DFT results

AlTlInAs₃ [Cm] was studied in PET-OMat-S (machine-learned potential), where its bulk elastic modulus equals 50 GPa. EuBa₃Si₈ [Cmmm] was studied in PW91, where its net magnetic moment μ equals 0.57 Bohr magnetons per atom. GeBi3SbSe7 [P3m1] was studied in DFT-LDA, where its lowest zone-centre optic mode frequency (negative when imaginary) equals 19.27 1/cm. Within PBE+U, AlMnF₅ [Cmcm] is found to have a mean atomic volume of 12.6 Å³ per atom. Experiment gives it a volume of 12.03 Å³/atom (diffraction). CaBaAs [I4/mmm] was studied in SevenNet-l3i5 (machine-learned potential), where its E_f equals -0.79 eV/atom. Lu2O3 [R-3c] was studied in DFT (PBE), where its mean atomic volume equals 14.0 Å³ per atom. In the lab, Lu2O3 (I213) shows a volume of 14.02 Å³/atom (diffraction). NbSiC2 [P63mc] was studied in PET-OMat-S (machine-learned potential), where its G_H equals 77.62 GPa, its isotropic Young's modulus in the Voigt–Reuss–Hill (VRH) scheme equals 204.2 GPa, its elastic tensor component C11 equals 326.6 GPa, its elastic tensor component C12 equals 128.4 GPa, its elastic tensor component C13 equals 86.24 GPa and its elastic tensor component C33 equals 409.7 GPa. Within DFT (PBE), Hf₄Co₄Ge₇ [I4/mmm] (+1% (001) biaxial strain) is found to have a mean atomic volume of 15.4 Å³ per atom. CsCl-type RhIn [Pm-3m] was studied in SCAN, where its calculated band-gap energy equals 0.00 eV. SnHfPb₂O₆ [P4/mmm] was studied in DFT (PBEsol), where its mass density equals 9.792 g cm⁻³, its ⟨d_NN⟩ equals 2.207 Å, its lattice parameter a equals 4.103 Å, its cell length c equals 8.133 Å and its average nearest-neighbor distance at the 6-coordinate Hf site equals 2.049 Å. Ni₃Co₄VSi₄ [Pm] was studied in DFT (PBEsol), where its mass density equals 7.420 g cm⁻³, its ⟨d_NN⟩ equals 2.303 Å, its lattice parameter a equals 4.922 Å, its unit-cell parameter b equals 3.653 Å, its cell length c equals 7.173 Å and its angle between the a and c axes of the conventional cell equals 93.61 deg. Within WC, MnFe3Pt4 [I4/mmm] (remark: not the ground state) is found to have a net magnetic moment μ of 1.75 Bohr magnetons per atom.